How well do first-principles methods describe C4H4Br2O4 (P21/c)?

Volume
- calculated, r2SCAN+rVV10: 12.5 Å³/atom
- experiment: 13.29 Å³/atom (173 K, diffraction)